Computed values

Crystal & Space group & Case & Functional & Remark & Result & experiment \\
\hline
GST124 & I-4m2 & - & PBEsol & - & formation energy 0.0 eV/atom & GeSb2Te4 (layered tetradymite-like, R-3m): formation enthalpy -79.14 kJ/mol (298 K, silver-saturated, extrapolated from 455-505 K, EMF of galvanic cells) \\
Mn2Fe2PtNi5 & P4mm & uniaxial [001] strain of -0.5% & r2SCAN+rVV10 & - & density of states within about 0.2 eV of the Fermi level 0.732 states/eV per atom; spin polarisation near the Fermi level -60.75 %; largest spin moment on one atom 3.660 μB & - \\
niobium arsenide & I41md & uniaxial [100] strain of -1.5% & PET-OMat-S+D3(BJ) (machine-learned potential) & - & lowest optical phonon at the zone centre (negative if imaginary) 149.9 cm⁻¹ & - \\
calcium telluride & P63/mmc & - & MACE-MPA-0 (machine-learned potential) & - & volume 40 Å³/atom & CaTe (Fm-3m): volume 31.93 Å³/atom (diffraction) \\
Ni3Ag3Bi2 & Pm & - & PET-OMat-S (machine-learned potential) & - & formation energy 0.2 eV/atom & - \\
InGaP2 & P3m1 & ε_biax = +4.5% in the (0001) plane & PBE & doubtful: the gap is so narrow that the bands may be inverted & electron effective mass 0.14 m_e & InGaP2 (alloy, F-43m): electron mass 0.092 m_e (film, optically detected cyclotron resonance) \\
Cs2Ag4Cl4IBr & Pm & uniaxial [001] strain of -2.4% & HSE06@PBE & - & computed band gap 3.3 eV & - \\
TiVS2Se2 & - & sheet & PBEsol & - & lattice constant a 3.287 Å; lattice constant b 5.705 Å; mean distance to the nearest neighbour 2.395 Å; height between the outermost atoms 3.211 Å & - \\
antimony telluride & - & sheet, biaxial in-plane strain ε = +3% & r2SCAN+D3(BJ) & - & ionization potential 5.2 eV & - \\
rock-salt ScN & Fm-3m & +0.5% uniaxial strain along [001] & PW91 & - & density of states within about 0.2 eV of the Fermi level 0.022 states/eV per atom & - \\
LaScB4C4 & P4/m & - & PBE & - & volume 11 Å³/atom & - \\
Hf2Cd & I4/mmm & - & r2SCAN & - & density of states within about 0.2 eV of the Fermi level 0.600 states/eV per atom; mean Fermi velocity 3.554 10⁵ m/s & - \\
nickel selenide & P42/mmc & uniaxial [001] strain of +3% & PBEsol & - & volume 18 Å³/atom & unstrained NiSe (P63/mmc): volume 15.51 Å³/atom (diffraction) \\
zinc selenide & P63/mmc & - & rSCAN & doubtful: it includes the strain energy of another functional's geometry & energy relative to the zinc blende structure 350.3 meV/atom & - \\
Pb8Se7Te & C2/m & - & PET-OMAD-S (machine-learned potential) & - & volume 29 Å³/atom & - \\
BiRuO3 & R3c & - & SevenNet-l3i5 (machine-learned potential) & - & lowest optical phonon at the zone centre (negative if imaginary) 80.04 cm⁻¹ & - \\